Computed values

formula & symmetry & system & method & remark & result & experiment \\
\hline
Ge2ZrTiO8 & P2 & +1.5% biaxial strain in the (001) plane, other dimensions held & rigid-ion Morse (force field) & - & elastic strain energy 8.986 meV/atom; ⟨σ_∥⟩ (tension positive) 7.971 GPa & - \\
Ni4PtFeMn2 & Pmm2 & -1.5% biaxial strain in the (010) plane & MACE-MPA-0 (machine-learned potential) & - & cell volume per atom 12.1 Å³/atom & - \\
AlGa2LuO6 & Cm & +1.5% biaxial strain in the (001) plane & PET-OMAD-S (machine-learned potential) & - & cell volume per atom 11.7 Å³/atom & - \\
GaBaNaF6 & P312 & - & DFT-PBE & - & elastic tensor component C33 63.86 GPa; elastic tensor component C44 29.37 GPa & - \\
MoCoSi2 & P4/mmm & - & optB86b-vdW & - & D(E) averaged from about 0.2 eV below to about 0.2 eV above E_F 0.729 states/eV per atom; Fermi-surface average of v_F 3.873 10⁵ m/s & - \\
Ga5Hg & P-6m2 & - & PET-MAD-S 1.6 (machine-learned potential) & - & cell volume per atom 19.3 Å³/atom & - \\
TaNb2N3 & P-6m2 & -3% biaxial strain in the (0001) plane & DFT-r2SCAN & - & cell volume per atom 10.3 Å³/atom & - \\
InAuAgPd3 & P3m1 & - & DFT-PBEsol & - & cell volume per atom 16.1 Å³/atom & - \\
SrNi2P4 & Fddd & - & DFT-PBE & - & cell volume per atom 17.0 Å³/atom & - \\
hcp Ag & - & - & PBEsol+D3(BJ) & - & D(E) averaged from about 0.2 eV below to about 0.2 eV above E_F 0.282 states/eV per atom; Fermi-surface average of v_F 13.03 10⁵ m/s & - \\
Pb2BiNbO6 & P4/mmm & - & DFT-PBEsol & doubtful: it includes the strain energy of another functional's geometry & E_form -1.46 eV/atom & - \\
NbC & P6_3/mmc & - & DFT-PBEsol & - & density 6.751 g/cm³; mean distance to the closest neighbouring atom 2.122 Å; cell length a 3.676 Å; unit cell dimension c 4.410 Å; average of the 4 shortest interatomic distances from the Nb site 2.143 Å & NbC (face-centred cubic, Fm-3m): density 7.85 g/cm³ (theoretical density) \\
alpha-LiAlO2 & R-3m & at 3 GPa & r2SCAN+D3(BJ) & - & hole eff. mass (directional harmonic avg.) 1.715 m₀ & - \\
Co7PtGe7Si & Cm & -3% biaxial strain in the (010) plane & r2SCAN+rVV10 & - & calculated energy gap 0.00 eV & - \\
FeCo & R-3m & - & AM05 & - & net magnetic moment μ 2.04 μB/atom & FeCo (Pm-3m): net moment 2.42 μB/atom (at room temperature, by vibrating sample magnetometry, on an annealed powder) \\
NaNbO3 & R3c & - & SevenNet-0 (machine-learned potential) & - & energy per atom referenced to the Pm-3m structure -29.59 meV/atom & - \\
Pt4AgCuIn2 & P4/mmm & - & MACE-MPA-0 (machine-learned potential) & - & Voigt–Reuss–Hill shear modulus 53.11 GPa; E_VRH 143.1 GPa; elastic tensor component C11 216.3 GPa; elastic tensor component C12 127.0 GPa; elastic tensor component C13 132.5 GPa; elastic tensor component C33 189.9 GPa & - \\
bronze-phase TiO2 & - & -1.5% biaxial strain in the (001) plane & SevenNet-l3i5 (machine-learned potential) & - & elastic strain energy 5.554 meV/atom; ⟨σ_∥⟩ (tension positive) -4.898 GPa & - \\
ZrFe2Si2 & I4/mmm & +2.4% biaxial strain in the (001) plane & DFT-PBE & - & D(E) averaged from about 0.2 eV below to about 0.2 eV above E_F 0.574 states/eV per atom; elastic strain energy 12.68 meV/atom; ⟨σ_∥⟩ (tension positive) 6.380 GPa & - \\
defect chalcopyrite Al2CdS4 & I-4 & +2.4% biaxial strain in the (110) plane & DFT-PBEsol & doubtful & hole eff. mass (directional harmonic avg.) 1.439 m₀ & - \\
AgPdRb2F6 & Fm-3m & on the lattice of K2PdAgF6 & r2SCAN+SOC & - & D(E) averaged from about 0.2 eV below to about 0.2 eV above E_F 0.395 states/eV per atom & - \\
BiCs3Cl6 & Fm-3m & - & MACE-MPA-0+D3(BJ) (machine-learned potential) & - & E_form -1.82 eV/atom & - \\
Al2AsSb & P-4m2 & - & RPBE & - & lowest q = 0 optical phonon frequency ν_opt (minus sign if imaginary) 81.01 cm⁻¹ & - \\
Cu3VSe2S2 & Cmm2 & -2.4% biaxial strain in the (010) plane & PET-OMAD-S+D3(BJ) (machine-learned potential) & - & cell volume per atom 18.1 Å³/atom & - \\